Benchmark for C4H3FN2O2 (P21/c)

Volume: calculated: r2SCAN+rVV10 9.26 Å³/atom | measured: 9.81 Å³/atom (150 K, diffraction); 10.05 Å³/atom (293 K, diffraction)